Simulation summary

Within DFT (PBE), chalcopyrite AgAlSe2 (ε_biax = +3% in the (110) plane) is found to have an a of 6.045 Å, a c lattice constant of 11.46 Å, a theoretical density of 4.652 g/cc, an average nearest-neighbor distance ⟨dNN⟩ of 2.501 Å, a distance from aluminum to the closest atom in its first coordination shell of 2.440 Å and a maximum first-shell Al–neighbour separation r_max of 2.459 Å. In experiments on unstrained AgAlSe2 (chalcopyrite, I-42d), a = 5.968, c = 10.77 Å (298 K) and the density is 5.07 g/cm³ (X-ray).

CsMgBi intermetallic (P4/nmm) was studied in PET-OMAD-S (machine-learned potential), where its average volume per atom equals 37.3 Å³ per atom.

Within rev-vdW-DF2, GeBi4Te7 (P-3m1) (+4.5% shear strain between [11-20] and [1-100]) is found to have a strain energy Es of 5.930 meV/atom and a τ_shear of 1.267 GPa.

cobalt platinum ruthenium silicide (CoPt2RuSi4) (Pm) was studied in DFT-LDA (remark: doubtful: it includes the strain energy of another functional's geometry), where its enthalpy of formation equals -0.70 eV per atom.

Ni4Au5Sn3 intermetallic (P3m1) was studied in PW91 (remark: doubtful: it includes the strain energy of another functional's geometry), where its enthalpy of formation equals 0.04 eV per atom.

yttrium germanide (YGe3) (Cmcm) (ε_biax = -1% in the (001) plane) was studied in r2SCAN meta-GGA, where its average volume per atom equals 20.4 Å³ per atom.

Within r2SCAN meta-GGA, vanadium niobium oxide (VNbO4) (I-4m2) (-2.25% strain applied along the [001] axis) is found to have a mean density of states in a window of roughly ±0.2 eV centred on EF of 0.283 states/eV per atom, a spin polarization ratio near the Fermi energy of 84.66 % and a highest spin magnetic moment among all atomic sites of 1.795 Bohr magnetons.

matlockite (ClFPb) (P4/nmm) was studied in DFT (PBEsol), where its electron band mass equals 0.44 m₀.

CaRu2HfO6 (R32) was studied in SevenNet-l3i5 (machine-learned potential) (remark: without LO-TO splitting), where its ω_max(Γ) equals 605 cm⁻¹.

tungsten molybdenum rhenium sulfide (WMo2ReS8) (Pmm2) (+1% strain applied along the [100] axis) was studied in revPBE, where its calculated E_gap equals 0.00 eV.

hafnium platinum silicide (HfPtSi) (F-43m) (pressure: 16 GPa) was studied in MACE-MPA-0 (machine-learned potential), where its average volume per atom equals 17.5 Å³ per atom. Measurements on HfPtSi (Pnma) at ambient pressure find a volume of 15.91 Å³/atom (diffraction).

ordered PbZr0.5Hf0.5O3 (Cm) was studied in DFT (PBE) (remark: doubtful), where its hole eff. mass (directional harmonic avg.) equals 0.936 m₀.

Within r2SCAN+D3(BJ), ordered WSe0.5Te1.5 (Pm) is found to have a distance from selenium to the closest atom in its first coordination shell of 2.524 Å and a maximum first-shell Se–neighbour separation r_max of 2.705 Å.

Within DFT (PBEsol), tungsten molybdenum ruthenium oxide (WMoRuO9) (P4mm) is found to have a theoretical density of 5.415 g/cc, an average nearest-neighbor distance ⟨dNN⟩ of 1.882 Å, an a of 3.773 Å, a c lattice constant of 11.30 Å and a mean Ru-site bond distance (CN = 6) of 1.881 Å.

ordered ZnS0.5Se0.5 (R3m) (pressure: 2 GPa) was studied in DFT (PBE), where its calculated smallest direct gap equals 1.623 eV.

In2CuSn3 intermetallic (P63/mmc) was studied in TPSS (remark: doubtful), where its mean density of states in a window of roughly ±0.4 eV centred on EF equals 0.496 states/eV per atom.

Within r2SCAN meta-GGA, AsLiSe2 (P4/mmm) is found to have a ΔE relative to Cc of 136.3 meV/atom and a ⟨vF⟩ of 3.615 10⁵ m/s.

Hf3Se8Te2V2 (P3m1) (+1.5% strain applied along the [1-100] axis) was studied in DFT-LDA, where its magnetic moment equals 0.15 μ_B/atom.

Within RPBE, iridium palladium cobalt germanide (IrPdCo2Ge4) (Pm) (remark: doubtful) is found to have a mean density of states in a window of roughly ±0.2 eV centred on EF of 0.453 states/eV per atom.

Within DFT (PBE), AlO3Sc perovskite (Pnma) (ε_biax = -2.4% in the (001) plane) is found to have an a of 5.137 Å, a b-axis lattice constant of 7.124 Å, a c lattice constant of 5.057 Å, a theoretical density of 4.304 g/cc, an average nearest-neighbor distance ⟨dNN⟩ of 1.933 Å and a distance from aluminum to the closest atom in its first coordination shell of 1.893 Å. In experiments on AlO3Sc (Pnma), a = 5.231, b = 7.2, c = 4.936 Å (293 K, diffraction, on the paper's own axes). In experiments on unstrained AlO3Sc (perovskite, Pnma), the density is 4.28 g/cm³.

Ga6P2AsSb3 (P3m1) was studied in DFT (PBEsol) (remark: doubtful), where its C44 equals 32.65 GPa, its Poisson's ratio νH in the Hill approximation equals 0.249, its Vickers hardness (empirical model) equals 5.621 GPa, its polycrystalline longitudinal sound velocity equals 4.643 km s⁻¹, its polycrystalline transverse sound velocity equals 2.684 km s⁻¹ and its elastic Debye temperature θD equals 304.8 K.

A sheet of GeS (at the lattice parameters of GeSe) was studied in HSE06 hybrid DFT, where its calculated smallest direct gap equals 2.142 eV.

thallium vanadium chromium fluoride (TlV2CrF11) (C2/m) was studied in PBE+U, where its average volume per atom equals 14.0 Å³ per atom.

Bi3Ca2Mg4P (Cm) was studied in PET-MAD-S 1.6+D3(BJ) (machine-learned potential), where its enthalpy of formation equals -0.78 eV per atom.